Calculated properties

ZrMnSi [Pnma, No. 62] was studied in DFT (r2SCAN), where its mean atomic volume equals 16 Å³ per atom.
NbGeAs [P4/nmm, No. 129] was studied in DFT (r2SCAN), where its mean atomic volume equals 17 Å³ per atom.
wurtzite-stannite Cu2ZnGeS4 [Pmn21] was studied in DFT (r2SCAN), where its mean atomic volume equals 19 Å³ per atom.
Within DFT (r2SCAN), CaNd5Mg3 [P63/mcm, No. 193] is found to have a mean atomic volume of 32 Å³ per atom.
Within DFT (r2SCAN), Sc4CSe3 [R-3m, No. 166] is found to have a mean atomic volume of 18 Å³ per atom.
Within hybrid DFT (HSE06), La11InGa20O48 [F222] is found to have a mean atomic volume of 13 Å³ per atom.
Within r²SCAN+rVV10, caesium hexafluorobismuthate [Fm-3m, No. 225] is found to have a mean atomic volume of 30 Å³ per atom. Measurements on CsBiF6 (R-3) find a volume of 18.78 Å³/atom (diffraction).
Within DFT (r2SCAN), antifluorite dicalcium stannide is found to have a mean atomic volume of 36 Å³ per atom.
Within DFT (r2SCAN), AgCdAsO4 [Pnma, No. 62] is found to have a mean atomic volume of 14 Å³ per atom.
TlV4O10 [C2/m] was studied in r²SCAN+U, where its mean atomic volume equals 14 Å³ per atom.
Within r²SCAN+rVV10, Ba3VAs3O [Pnma, No. 62] is found to have a mean atomic volume of 30 Å³ per atom.
Within r²SCAN+rVV10, Rh3TlSnS2 [R-3m] is found to have a mean atomic volume of 18 Å³ per atom.
Within r²SCAN+rVV10, Au3Sn4 [R-3m, No. 166] is found to have a mean atomic volume of 24 Å³ per atom.
Within r²SCAN+U, nickel(II) metaborate [C2/c, No. 15] is found to have a mean atomic volume of 8 Å³ per atom.
Within DFT (r2SCAN), Zr3TiGe4O12 [Pm, No. 6] is found to have a mean atomic volume of 14 Å³ per atom.
HfRh2Sn2 [I4/mmm, No. 139] was studied in DFT (r2SCAN), where its mean atomic volume equals 20 Å³ per atom.
CaAl2Sb2O7 [R32, No. 155] was studied in r²SCAN+rVV10, where its mean atomic volume equals 15 Å³ per atom.
Within r²SCAN+rVV10, SrLaO2(O2) [Cm, No. 8] is found to have a mean atomic volume of 16 Å³ per atom.
Within DFT (LDA), Cu6Sn5 [C2/c, No. 15] is found to have a mean atomic volume of 17 Å³ per atom. When it is measured, the volume is 17.78 Å³/atom (diffraction).
Tl6PbI8 [Fm-3m] was studied in r²SCANh, where its mean atomic volume equals 46 Å³ per atom.
Cu16GaAl15Se24S8 [P1] was studied in B3LYP, where its mean atomic volume equals 22 Å³ per atom.
Cd2SeS [I-42d, No. 122] was studied in DFT (r2SCAN), where its mean atomic volume equals 27 Å³ per atom.
wurtzite magnesium monosulfide [P63mc, No. 186] was studied in DFT (r2SCAN), where its mean atomic volume equals 23 Å³ per atom. As measured, MgS (Fm-3m) has a volume of 17.61 Å³/atom (diffraction).
LiNi3O4 [C2/m, No. 12] was studied in r²SCAN+U, where its mean atomic volume equals 9 Å³ per atom.